First-principles data

rVV10 gives Fe2LuO4 (R-3m) an average volume per atom of 12.4 Å³ per atom. In experiments on it, the volume is 12.34 Å³/atom (diffraction).
r2SCANh gives IrSb3 (Im-3) a length of lattice vector a of 9.290 Å. Experimentally, IrSb3 (Im-3) has a = 9.253 Å (skutterudite, 298 K).